Simulation summary

[r2SCAN] SrCaRu2P2 in Imma (remark: doubtful: the cell and its end members may not have kept one structure): enthalpy of mixing ΔH_mix from the P4/nmm end members SrRuP and CaRuP = -0.014 meV per atom
[rev-vdW-DF2] YScN2 in Pmmn, +1.5% biaxial strain in the (001) plane, other dimensions held (remark: doubtful: the gap is so narrow that the bands may be crossed or inverted): computed energy band gap = 0.06 eV
[r²SCAN+D3(BJ)-ATM] ZrV2N3 in R32: density of states within about 0.4 eV of the Fermi energy = 0.453 states/eV per atom
[HSE06] IrIn2 in C2/m, biaxial ε_∥ = +4.5%, (001) plane: computed energy band gap = 0.00 eV
[PBEsol] W2Mo3N5 in P-6m2: lattice constant a = 2.845 Å, length of lattice vector c = 14.23 Å, ρ = 12.08 g/cm^3, mean nearest-neighbour distance = 2.158 Å
[HSE06] Rb3KSe2 in P-4m2: formation energy from the elements = -1.17 eV/atom
[MGGAC] Ge2P2Te5 in P-3m1, in the Ge2As2Te5 lattice: computed direct gap E_g,dir = 0.370 eV
[optB86b-vdW] SrAuSn2Si in I4mm: density of states within about 0.2 eV of the Fermi energy = 0.259 states/eV per atom
[rSCAN] Hf3Zn2In in P4/mmm: density of states within about 0.2 eV of the Fermi energy = 0.729 states/eV per atom
[PET-OMat-S (machine-learned potential)] MgHg2Se2Te in Imm2: formation energy from the elements = -0.46 eV/atom
[WC] CdSnO3 in R3c: harmonic mean of the directional hole effective masses = 2.280 m₀, ΔE (vs. R-3 phase) = 28.21 meV per atom
[LDA] hawleyite (CdS): cell volume per atom = 24.4 Å^3/atom; vs observed: volume = 24.81 Å³/atom (diffraction)